At the PET-OMat-S (machine-learned potential) level, CdSnSeTe [P3m1] shows a C44 of 10.82 GPa, a polycrystalline Poisson's ratio ν (Hill average) of 0.363, a polycrystalline longitudinal sound velocity of 2.720 km s⁻¹, a polycrystalline shear wave velocity of 1.262 km s⁻¹ and a ΘD (elastic) of 128.8 K.

At the PBEsol level, YCdInO4 [R3m] shows a volume of 15.0 Å^3/atom.

According to MACE-MPA-0 (machine-learned potential), hafnium vanadium oxide (HfV2O6) [P-3m1] has a lowest q = 0 optical phonon frequency ν_opt (minus sign if imaginary) of 91.03 1/cm.

At the HSE06 level, mercury fluoride (HgF) [I4/mmm] shows a theoretical VBM–CBM gap of 1.90 eV.

At the HSE06@PBE level, tin molybdenum sulfide (SnMoS4) [P-6m2] (uniaxially strained by +4.5% along [0001], zero transverse strain) shows a theoretical min. direct gap of 1.530 eV.

At the optB88-vdW level, intermetallic Au4In7Bi [Amm2] ((100) biaxial strain, ε = +2.4%) shows a mean density of states in a window of roughly ±0.4 eV centred on EF of 0.376 states/eV per atom.

At the PBE level, Ga2B3P5 [Imm2] (+2.4% uniaxial strain along [001], other dimensions held) shows a theoretical min. direct gap of 0.828 eV.

At the PET-OMat-S (machine-learned potential) level, intermetallic MoAl [Cmme] shows a volume of 15.8 Å^3/atom.

At the PET-OMat-S (machine-learned potential) level, intermetallic Ti2AgIn [P4mm] (+1% [100] uniaxial strain) shows an E_strained − E_unstrained of 0.053 meV per atom and an axial stress under uniaxial loading (tensile positive) of 0.124 GPa.

According to RPBE, scandium gallium oxide (ScGaO3) [C2/m] (remark: doubtful: it includes the strain energy of another functional's geometry) has a formation energy of -2.61 eV/atom.

At the LDA level, Si3As4 [P-43m] (on the lattice of Ge3As4) shows a C44 of 41.31 GPa, a polycrystalline Poisson's ratio ν (Hill average) of 0.207, a polycrystalline longitudinal sound velocity of 4.872 km s⁻¹, a polycrystalline shear wave velocity of 2.963 km s⁻¹ and a ΘD (elastic) of 342.8 K.

According to r²SCAN, tin silicide (Sn5Si3) [Cm] (+2.25% shear deformation between [010] and [001]) has a mean nearest-neighbour distance of 2.628 Å, a shortest Si nearest-neighbour distance of 2.587 Å and a longest Si bond length in the first coordination shell of 2.668 Å.

At the PBEsol level, Pb5S3Te2 [R-3m] (+1.6% (0001) biaxial strain, out-of-plane dimension fixed) shows a direction-averaged hole mass mh (harmonic mean) of 0.128 m0, an E_strained − E_unstrained of 5.116 meV per atom and a mean in-plane stress σ∥ (positive = tensile) of 1.782 GPa.

At the PET-OMAD-S (machine-learned potential) level, Ga4P2AsSb [Cm] shows a ΘD (elastic) of 324.5 K.

At the PET-OMat-S (machine-learned potential) level, PtNi3GeSi3 [Pm] ((010) biaxial strain, ε = +2.4%) shows a volume of 13.5 Å^3/atom.

According to PET-MAD-S 1.6 (machine-learned potential), Sr [Im-3m] ((001) biaxial strain, ε = +0.8%) has an E_strained − E_unstrained of 0.051 meV per atom and a mean in-plane stress σ∥ (positive = tensile) of 0.031 GPa.

At the LDA level, magnesium zinc oxide (MgZn4O5) [R3m] shows a formation energy of -2.00 eV/atom.

At the WC level, aluminum gallium nitride (AlGa2N3) [Cmc21] shows a theoretical min. direct gap of 2.650 eV. Experiment gives AlGa2N3 (alloy, P63mc) a band gap of 4.09 eV (film, photoluminescence peak).

At the rev-vdW-DF2 level, a 2D form of tungsten sulfide (WS2) shows an electron affinity (EA) of 3.96 eV.

According to PET-OMat-S (machine-learned potential), tantalum germanide (Ta3Ge) [Pm-3m] has a volume of 17.4 Å^3/atom.

According to PBE, magnesium zinc oxide (MgZnO2) [Cm] (+2% [100] uniaxial strain) has a theoretical VBM–CBM gap of 1.87 eV. Measurements on Mg0.5Zn0.5O (alloy) find a band gap of 4.5 eV (film).

According to PBEsol, intermetallic RuCuAl [Imma] (keeping the CoCuAl lattice) has a theoretical VBM–CBM gap of 0.00 eV.

According to HSEsol, zinc-blende BP [F-43m] (-1.5% uniaxial strain along [111]) has a theoretical min. direct gap of 4.158 eV. In experiments on BP (F-43m), the smallest direct gap is 4.25 eV (film, photo- and electroreflectance).

At the PBEsol level, KLaHfTiO6 [Pmm2] ((100) biaxial strain, ε = -1.2%) shows an a of 4.015 Å, a b of 15.74 Å, a lattice constant c of 3.984 Å, a D_calc of 6.598 g/cc, a mean nearest-neighbour distance of 2.093 Å and a shortest O nearest-neighbour distance of 1.858 Å.